{"compound": "alpha-Ti", "method": "DFT (PBEsol)", "DOS near EF (about ±0.2 eV) [states/eV per atom]": 1.128, "average band velocity magnitude at EF [10⁵ m/s]": 2.705, "ħω_p (directional average) [eV]": 3.951, "unscreened plasma energy in the basal plane [eV]": 3.916, "Drude plasma energy ħω_p along the c axis [eV]": 4.020, "ρ0λ averaged over transport directions [10⁻¹⁶ Ω m²]": 11.28, "observed": "plasma energy = 2.52 eV (Drude fit by eye to infrared optical constants)"}
{"compound": "LuMo5", "space_group": "P4/mmm", "system": "uniaxial [100] strain of +1%, laterally clamped", "method": "WC", "DOS near EF (about ±0.2 eV) [states/eV per atom]": 0.775}
{"compound": "NbAu", "space_group": "Cmme", "method": "DFT (PBEsol)", "DOS near EF (about ±0.2 eV) [states/eV per atom]": 0.601, "average band velocity magnitude at EF [10⁵ m/s]": 5.289, "arithmetic mean of the Voigt and Reuss shear moduli [GPa]": 36.93, "VRH Young's modulus [GPa]": 103.9, "Poisson's ratio (Voigt–Reuss–Hill average)": 0.407, "longitudinal wave velocity of the polycrystalline aggregate [km/s]": 4.087}
{"compound": "Al7Sb", "space_group": "P-6m2", "method": "OFR2", "DOS near EF (about ±0.2 eV) [states/eV per atom]": 0.488}
{"compound": "MgPtCuPb", "space_group": "F-43m", "method": "WC", "DOS near EF (about ±0.2 eV) [states/eV per atom]": 0.286, "average band velocity magnitude at EF [10⁵ m/s]": 8.048}
{"compound": "B19 TiPt", "space_group": "Pmma", "method": "LAK", "DOS near EF (about ±0.2 eV) [states/eV per atom]": 0.853, "average band velocity magnitude at EF [10⁵ m/s]": 3.555}
{"compound": "Ta2Mo", "space_group": "P-3m1", "method": "r2SCAN meta-GGA", "DOS near EF (about ±0.2 eV) [states/eV per atom]": 0.970, "ħω_p (directional average) [eV]": 6.769, "unscreened plasma energy in the basal plane [eV]": 6.976, "Drude plasma energy ħω_p along the c axis [eV]": 6.333, "ρ0λ averaged over transport directions [10⁻¹⁶ Ω m²]": 6.354, "bulk resistivity × MFP, basal plane [10⁻¹⁶ Ω m²]": 5.995}
{"compound": "CuHfSn", "space_group": "P63mc", "method": "r2SCAN meta-GGA", "DOS near EF (about ±0.2 eV) [states/eV per atom]": 0.323, "ħω_p (directional average) [eV]": 3.233, "unscreened plasma energy in the basal plane [eV]": 2.285, "Drude plasma energy ħω_p along the c axis [eV]": 4.573, "ρ0λ averaged over transport directions [10⁻¹⁶ Ω m²]": 23.62, "bulk resistivity × MFP, basal plane [10⁻¹⁶ Ω m²]": 44.24}